[r²SCAN] B2 indium nitride: cell volume per atom = 13 Å^3/atom; vs experimental value: InN (P63mc): volume = 15.39 Å³/atom (diffraction)